Compound & Space group & Case & Method & Remark & Result & lab value \\
\hline
KTlH$_2$F$_4$ & I422, #97 & - & PET-MAD-S 1.6 (machine-learned potential) & - & polycrystalline shear modulus in the Voigt-Reuss-Hill approximation 10.41 GPa; Young's modulus E in the Hill approximation 28.17 GPa; C11 45.05 GPa; C12 25.90 GPa; C13 23.90 GPa; C33 50.89 GPa & - \\
Bi$_4$O$_7$ & P$\bar{1}$, #2 & biaxially strained by +3% in the (100) plane & r2SCAN+D4 & - & mean high-frequency relative permittivity 5.938; direction-averaged n(0) 2.437 & - \\
ZrW$_5$N$_6$ & P$\bar{3}$m1, #164 & - & rVV10 & doubtful: it includes the strain energy of another functional's geometry & formation enthalpy -0.09 eV per atom & - \\
NiB$_4$ & R$\bar{3}$m, #166 & - & r²SCAN & - & cell volume per atom 7.3 Å³ per atom & - \\
ScZrRuZn & F-43m & - & r²SCAN & - & cell volume per atom 17.6 Å³ per atom & - \\
In2GaAlAs4 & P3m1 & - & r²SCAN & - & minimum optical phonon frequency ω$_{min}$ at the Γ point (imaginary modes negative) 37.94 cm⁻¹; Tr(κ$_L$)/3 at 300 K 16.93 W m-1 K-1; 300 K lattice thermal conductivity (LTC) transverse to the c axis 19.48 W m-1 K-1; c-axis lattice thermal conductivity at 300 K 11.82 W m-1 K-1; Tr(κ$_L$)/3 at 300 K with zero isotopic mass variance 17.03 W m-1 K-1 & - \\
SrGaP & P4/nmm, #129 & - & r²SCAN & - & cell volume per atom 27.2 Å³ per atom & - \\
Ba2ZrSnO6 & Fm-3m & - & rVV10 & doubtful: the cell and its end members may not have kept one structure & E$_{mix}$ (ref. BaZrO$_3$ and BaSnO$_3$, both I4/mcm) -26.61 meV/atom & - \\
Ta$_2$NbSi & Ama2, #40 & - & PET-OMat-S (machine-learned potential) & - & formation enthalpy -0.28 eV per atom & - \\
ScCa$_2$BiO$_6$ & R3, #146 & - & M06-SX & - & computed min. direct gap 4.592 eV & - \\
TiAuIn & F$\bar{4}$3m, #216 & - & PBEsol & - & cell volume per atom 20.4 Å³ per atom & - \\
LaCo$_2$B$_2$ & I4/mmm, #139 & biaxially strained by -1% in the (001) plane & LDA & - & cell volume per atom 12.4 Å³ per atom & - \\
CaMgAsCl & R-3m & at 3 GPa & DD-r2SCANH & - & computed E$_{gap}$ 3.37 eV & - \\
titanium nitride bromide & R$\bar{3}$m, #166 & uniaxial strain ε = -3% along [11$\bar{2}$0] & HSE06+D3(BJ) & - & cell volume per atom 15.2 Å³ per atom & unstrained TiNBr (Pmmn): volume 18.26 Å³/atom (diffraction) \\
TiPtSi & F-43m & +2% biaxial strain in the (110) plane & GLLB-SC & - & computed E$_{gap}$ 1.21 eV & - \\
LaAuZn$_2$Sn & I4mm, #107 & - & PBEsol & - & cell volume per atom 21.5 Å³ per atom & - \\
MoTiSiC$_3$ & P3m1, #156 & - & HISS & - & computed E$_{gap}$ 0.00 eV & - \\
MgHg2ZnTe4 & P3m1 & on the lattice of CdHg2ZnTe4 & GW (G0W0@HSE06) & - & computed E$_{gap}$ 0.99 eV & - \\
YPt$_5$ & F$\bar{4}$3m, #216 & - & MACE-MPA-0 (machine-learned potential) & - & cell volume per atom 17.6 Å³ per atom & - \\
gamma-germanium nitride & Fd$\bar{3}$m, #227 & +2% strain along [001], no Poisson relaxation & Hartree-Fock & - & minimum optical phonon frequency ω$_{min}$ at the Γ point (imaginary modes negative) 157.4 cm⁻¹ & - \\
La2Rh4NiPtB2 & I4/mmm & - & r²SCAN & without LO-TO splitting & highest optical phonon frequency at Γ 609 cm⁻¹ & - \\
LuY2La3Sb3As3 & Cm & - & r2SCAN+rVV10 & - & density of states within about 0.4 eV of the Fermi energy 0.125 states/eV per atom & - \\
AgNi$_4$Sn & F$\bar{4}$3m, #216 & - & r²SCAN & without LO-TO splitting & highest optical phonon frequency at Γ 351 cm⁻¹ & - \\
copper germanium sulfide & Imm2, #44 & uniaxial strain ε = +2.4% along [001] & r²SCAN & - & minimum optical phonon frequency ω$_{min}$ at the Γ point (imaginary modes negative) 69.23 cm⁻¹ & - \\
YTlSnI$_6$ & P312, #149 & - & LDA & - & cell volume per atom 40.8 Å³ per atom & - \\
CsBiTe$_2$ & R3m, #160 & - & PET-OMat-S+D3(BJ) (machine-learned potential) & - & C44 16.94 GPa; ν$_{VRH}$ 0.288; longitudinal sound speed in the polycrystalline material 2.675 km/s; polycrystalline transverse sound velocity 1.459 km/s; Θ$_D$ (elastic) 141.6 K & - \\
ordered ZnSiP$_{0.5}$As$_{1.5}$ & C2, #5 & biaxially strained by +3% in the (001) plane & r2SCAN+D4 & - & minimum optical phonon frequency ω$_{min}$ at the Γ point (imaginary modes negative) 88.67 cm⁻¹; mean high-frequency relative permittivity 10.88; direction-averaged n(0) 3.299 & - \\
ordered AgZn$_{0.5}$Cd$_{0.5}$ & I$\bar{4}$m2, #119 & - & PBEsol & doubtful & ρ × λ parallel to the c axis 13.25 10⁻¹⁶ Ω m² & - \\
Ba2SrCaTe4 & I4/mmm & - & PBEsol & doubtful & electron band mass 0.35 mₑ & - \\
W2RuCu & Cmmm & - & HSE06 & - & density of states within about 0.2 eV of the Fermi energy 0.401 states/eV per atom & - \\
TeAsI & P6$_3$mc, #186 & - & LDA & doubtful & mean high-frequency relative permittivity 19.10; direction-averaged n(0) 4.370 & - \\
Cs2Pd2PtSe4 & Fmmm & +0.75% biaxial strain in the (010) plane & r2SCAN+D3(BJ) & - & cell volume per atom 28.6 Å³ per atom & - \\